ZGP (I-42d) (on the lattice of CdGeP2) was studied in DFT (PBEsol), where its reciprocal of the direction-averaged inverse hole effective mass equals 0.110 m₀. In experiments on unstrained ZnGeP2 (chalcopyrite, I-42d), the hole mass is 0.5 m_e.

Within PET-OMat-S (machine-learned potential), Pb3SiGe4 (P3m1) is found to have a cell volume per atom of 30 Å³/atom.

A sheet of RuMnCl6 was studied in RPBE (remark: doubtful), where its conduction band minimum below the vacuum level equals 5.7 eV.

Within optB88-vdW, ScHf2Nb (Pmm2) (-1.5% biaxial strain in the (001) plane) is found to have an average DOS within approximately ±0.2 eV of the Fermi level of 0.984 states/eV per atom and an average v_F of 2.835 10⁵ m/s.

Within GFN1-xTB (tight binding), Mo4SSe7 (Pm) (+0.75% biaxial strain in the (001) plane) (remark: doubtful: it relaxed to a cell whose proportions differ from the given one's by over 8%) is found to have a cell volume per atom of 20 Å³/atom.

Within PET-OMAD-S (machine-learned potential), RuNbN2 (P3m1) (at 9 GPa) is found to have a cell volume per atom of 12 Å³/atom.

Cu3In5 (Pm) was studied in PET-OMat-S (machine-learned potential), where its formation enthalpy equals 0.1 eV/atom.

ScGaAlN3 (I4mm) was studied in DFT (PBEsol), where its cell volume per atom equals 10 Å³/atom.

delafossite ScCuO2 (R-3m) (at 1.5 GPa) was studied in CHGNet 0.3.0 (machine-learned potential), where its cell volume per atom equals 13 Å³/atom. When ScCuO2 (R-3m) at ambient pressure is measured, the volume is 12.75 Å³/atom (diffraction).

Ti4NbN5 (R-3m) (-1.5% uniaxial strain along [0001]) was studied in GFN1-xTB (tight binding), where its total energy per atom referenced to zero strain equals 1.414 meV per atom and its σ_uniaxial (tensile > 0) equals -4.117 GPa.

Si5C4Ge (Imm2) (-2% uniaxial strain along [010]) was studied in DFT (r2SCAN), where its calculated band gap equals 0.0 eV.

Within HSE06+D3(BJ)-ATM, akimotoite (MgSiO3) (R-3) is found to have a calculated band gap of 8.0 eV. In the lab, MgSiO3 (enstatite, Pbca) shows a band gap of 8.8 eV (300 K, normal-incidence specular reflectance).

PdPb2 (I4/mcm) was studied in DFT (PBEsol), where its formation enthalpy equals -0.2 eV/atom.

Within DFT-LDA, Pb4SSe3 (Pmm2) (started as Pm) (remark: doubtful: it includes the strain energy of another functional's geometry) is found to have an energy difference ΔE with respect to the Pmm2 phase of 0.08 meV per atom.

Within SevenNet-0 (machine-learned potential), MgLaYO4 (I4mm) is found to have a cell volume per atom of 13 Å³/atom.

Within PET-MAD-S 1.6 (machine-learned potential), Ge3Hf3N8 (Imm2) is found to have a cell volume per atom of 12 Å³/atom.

Within DFT (PBEsol), Na3AsSe4 (P-421c) (+1.5% biaxial strain in the (001) plane) is found to have a CBM effective mass of 0.45 m₀.

A sheet of GeSSe (+1% biaxial strain in its plane) was studied in WC (remark: doubtful), where its conduction band minimum below the vacuum level equals 6.2 eV.

Cs2AgAuI3Cl3 (Amm2) (Amm2 order with 67% unlike pairs) was studied in DFT (r2SCAN), where its CBM effective mass equals 0.53 m₀.

Within DFT-LDA, GeSi2O6 (C222) (+1% biaxial strain in the (100) plane) is found to have a CBM effective mass of 0.66 m₀.

TaPt2Te6 (C2/m) (at 3 GPa) was studied in r2SCAN+D3(BJ), where its longest Ta–neighbour distance in the first coordination sphere equals 2.785 angstrom and its volume strain ε_V equals -6.465 %.

Within DFT-LDA, a sheet of SnSeTe is found to have a wavenumber of the lowest-lying optical phonon at the Brillouin zone centre (negative if imaginary) of 39.05 cm^-1.

Ge3Si13 (Cm) (-1.6% biaxial strain in the (001) plane) was studied in GFN1-xTB (tight binding), where its cell volume per atom equals 22 Å³/atom.

Within DFT-LDA, NbMoTiVO8 (Cm) is found to have a cell volume per atom of 12 Å³/atom.